Be1 Sc1 Si1 (space group P6_3/mmc) by r2SCAN meta-GGA → volume 15.1 Å³/atom
C5H3NCl4 (space group Cm) by r²SCAN+D4 → volume 16.6 Å³/atom
Ni1 Sc6 Si3 (space group Pmmm), spin polarisation off by DFT (PBE) → volume 19.1 Å³/atom
K1 Mn1 O8 Se2 (space group P-1) by r2SCAN meta-GGA → volume 14.8 Å³/atom
Ge1 La3 Tl1 (space group P6_3/mmc) by r2SCAN meta-GGA → volume 31.1 Å³/atom
F5 Li2 Pd1 (space group I4/m) by r2SCAN meta-GGA → volume 11.8 Å³/atom
F6 Lu1 Rb2 Tl1 (space group P2_1) by HSE06 hybrid DFT → volume 21.0 Å³/atom
alpha-gadolinium(III) sulfide by r²SCAN+rVV10 → volume 22.0 Å³/atom [experiment: volume = 22.06 Å³/atom (293 K, diffraction)]
La2 O6 Pt1 Zn1 (space group R-3) by HSE06 hybrid DFT → volume 12.5 Å³/atom
α-Ta2C (space group P-3m1) by DFT (PBE) → volume 14.0 Å³/atom [experiment: volume = 13.77 Å³/atom (293 K, diffraction)]
Mg1 O6 Ra2 U1 (space group Fm-3m) by r2SCAN meta-GGA → volume 15.4 Å³/atom
Re5 Tc3 Zr4 (space group P-6m2) by r2SCAN meta-GGA → volume 17.2 Å³/atom
Na2TeI6 (space group R-3) by r²SCAN+rVV10 → volume 38.2 Å³/atom
GeH4 (space group I4/mmm) by r²SCAN+rVV10 → volume 9.0 Å³/atom
Zr3Mn3C (space group Fd-3m) by r2SCAN meta-GGA → volume 16.6 Å³/atom
KNiCl3 (space group P63cm) by r²SCAN+U+rVV10 → volume 23.3 Å³/atom [experiment: volume = 23.80 Å³/atom (diffraction)]